crystal, symmetry, system, method, remark, result, measured
monoclinic BaSrCaIn₂Sb₄, "Cm, No. 8", 1 + 1 superlattice, rMS-RPBEl, doubtful: it includes the strain energy of another functional's geometry, ΔHf -0.70 eV atom⁻¹, -
orthorhombic TiGeO₄, "Cmmm, No. 65", 1 + 1 superlattice, TASK, -, median optical transition energy 7.974 eV, -
Ag₂BrI, -, two-dimensional crystal, rev-vdW-DF2, doubtful, E_vac − E_CBM 4.64 eV, -
hexagonal GdAlGa, "P6/mmm, No. 191", 1 + 1 superlattice, r2SCAN, -, atomic volume 21.1 Å^3/atom, -
tetragonal Mo₂Ag₂CuAl₃, "P4mm, No. 99", -, PET-MAD-S 1.6 (machine-learned potential), -, elastic modulus C44 34.14 GPa; maximum phonon frequency at Γ (simulation cell) 381.9 1/cm; Poisson's ratio (Hill) 0.354; polycrystalline longitudinal elastic wave velocity vl 5.332 km/s; transverse acoustic velocity vT in polycrystalline form 2.533 km/s; Debye temperature from elastic constants 342.4 K, -
monoclinic AgAuP₂O₄, "Pm, No. 6", 2 + 2 superlattice, HSE06+D3, -, ρ_calc 5.743 g/cm^3; average nearest-neighbor distance 1.694 angstrom; a-axis length 5.316 angstrom; b 2.734 angstrom; lattice parameter c 17.15 angstrom; lattice parameter β (conventional cell) 91.94 °, -
LaTaO4, Cmc21, -, PBEsol, -, atomic volume 13.5 Å^3/atom, volume = 13.72 Å³/atom (diffraction)
cubic MoMnCoGa, "F4̄3m, No. 216", -, vdW-DF-cx, -, net magnetization 0.22 μB/atom, -
tetragonal TaPdPtNi, "P4/mmm, No. 123", 2 + 2 superlattice, EAM (force field), doubtful: it relaxed to a cell whose proportions differ from the given one's by over 8%, atomic volume 14.6 Å^3/atom, -
tetragonal RhPt₂, "I4/mmm, No. 139", -, PET-OMat-S (machine-learned potential), -, atomic volume 15.1 Å^3/atom, -
rhombohedral PbCdSTe, "R3m, No. 160", -, LDA, -, electron band mass 0.14 mₑ, -
tetragonal SrLiCuO₂, "P4̄m2, No. 115", 2 + 2 superlattice, HSE06, -, ΔHf -1.78 eV atom⁻¹, -
hexagonal bismuth selenochloride (BiSeCl), "P6₃mc, No. 186", -, rev-vdW-DF2, -, bulk modulus K 24 GPa, -
monoclinic Mo₂Fe₃Co₂Ni₃, "Pm, No. 6", 1 + 1 superlattice, MACE-MPA-0 (machine-learned potential), -, ΔHf 0.03 eV atom⁻¹, -
orthorhombic CdHgSn₂Se₂, "Pmma, No. 51", 2 + 2 superlattice, PBEsol, doubtful, real refractive index (589 nm) 3.998, -
trigonal Zr₆Ge₂N, "P3̄1m, No. 162", -, HSE06, -, calculated energy band gap 0.00 eV, -
tetragonal CdNiSn₂N₄, "I4̄, No. 82", 1 + 1 superlattice, r2SCAN, -, D(E) averaged from about 0.4 eV below to about 0.4 eV above EF 0.272 states/eV per atom; spin polarization around the Fermi energy -95.16 %; largest single-site spin moment (m_max) 1.504 μB, -
SnAt₂, -, two-dimensional crystal, r2SCAN+rVV10, -, ionization energy 5.57 eV, -
CaMgZn2O2S2, P3m1, 1 + 1 superlattice, SevenNet-0 (machine-learned potential), -, bulk modulus K 80 GPa, -
TaNbV2Cr2, P-4m2, 2 + 2 superlattice, SevenNet-l3i5 (machine-learned potential), -, ΔHf -0.14 eV atom⁻¹, -
tetragonal FePdNi₂, "P4/mmm, No. 123", -, EAM (force field), -, atomic volume 12.3 Å^3/atom, -
triclinic Mg₂Sn₂SbPAs₂, "P1, No. 1", 1 + 1 superlattice, SCAN, -, electron band mass 0.09 mₑ, -
Lu2NbVCo8, P-4m2, 1 + 1 superlattice, LDA, -, D(E) averaged from about 0.4 eV below to about 0.4 eV above EF 1.431 states/eV per atom; largest single-site spin moment (m_max) 0.000 μB, -
hexagonal CeAuGe, "P6₃mc, No. 186", -, PET-OMat-S (machine-learned potential), -, atomic volume 23.0 Å^3/atom, volume = 22.79 Å³/atom (diffraction)